Formula & Space group & Case & Theory & Remark & Calculated energy band gap [eV] & measured \\
\hline
AuCu3-type YIn$_3$ & Pm-3m & +0.5% biaxial strain in the (001) plane & PBE+SOC & - & 0.00 & unstrained YIn3 (Pm-3m): band gap 0 eV (a metal, no gap) \\
trigonal CdAs$_2$O$_6$ (cadmium metaarsenate) & P-31m & - & HSE & - & 3.80 & - \\
InB3N4 & P-43m & - & GGA-PBE & - & 3.43 & - \\
trigonal CaAlSiH & P3m1 & -3% biaxial strain in the (0001) plane & GW (G0W0 from PBE) & - & 0.93 & - \\
cubic TiCuAl & F-43m & - & r²SCAN & doubtful: the gap is so narrow that the bands may be crossed or inverted & 0.13 & - \\
zinc-blende ZnS & F-43m & - & GW (G0W0 from PBE) & - & 3.36 & band gap 3.6 eV (sphalerite) \\
rock-salt HfN & Fm-3m & - & rev-vdW-DF2 & - & 0.00 & band gap 0 eV (a metal, no gap) \\
rock-salt strontia & - & - & r2SCAN+D3(BJ) & - & 3.84 & band gap 5.7 eV \\
zinc-blende cadmium(II) sulfide & - & - & GW (G0W0 from PBEsol) & - & 1.90 & band gap 2.4 eV (zincblende, 300 K, direct) \\
Nb$_2$SC MAX phase & P6$_3$/mmc & - & r²SCAN & - & 0.00 & band gap 0 eV (a metal, no gap) \\
GaB3As4 & P-43m & - & TPSS & - & 0.49 & - \\
tetragonal TiTaW$_2$ & P4/mmm & - & PBE+rVV10L & - & 0.00 & - \\
rock-salt zinc(II) oxide & Fm-3m & - & GGA-PBE & - & 0.77 & ZnO (phase not stated): band gap 3.2 eV (near room temperature) \\
trigonal B$_2$AlP$_2$Sb & P3m1 & - & r²SCAN & - & 0.49 & - \\
rhombohedral In$_3$BN$_4$ & R-3m & - & PBE0 & - & 1.77 & - \\
trigonal Ti$_2$Mo & P-3m1 & - & GGA-PBEsol & - & 0.00 & - \\
AgAlO2 & P63/mmc & at 8 GPa & HSE06@PBE & - & 3.00 & AgAlO2 (Pna21) at ambient pressure: band gap 2.83 eV \\
tetragonal InAl$_2$P$_2$As & I-4m2 & - & revPBE & - & 1.60 & - \\
tetragonal TiSi$_3$C$_4$ & P-4m2 & - & GW (G0W0 from PBEsol) & - & 1.48 & - \\
orthorhombic CuAl$_2$ (copper dialuminide) & Cmcm & - & GGA-PBEsol & - & 0.00 & CuAl2 (CuAl2 type, I4/mcm): band gap 0 eV (a metal, no gap) \\
trigonal CaMg$_2$Sb$_2$ & P-3m1 & +1% biaxial strain in the (0001) plane & WC & - & 0.60 & - \\
wurtzite gallium(III) nitride & - & at 12 GPa & GW (G0W0 from PBE) & - & 3.55 & GaN (wurtzite, P63mc) at ambient pressure: band gap 3.5 eV (300 K) \\
tetragonal BPSe$_4$ & I-4 & - & GGA-PBE & - & 0.99 & - \\
lonsdaleite elemental silicon & - & -3% biaxial strain in the (10-10) plane & B3LYP & doubtful: the step to a band edge, which was taken from another method's bands, may not hold here & 1.10 & unstrained Si (4-layer polytype, P63/mmc): band gap 1.2 eV (optical transmission) \\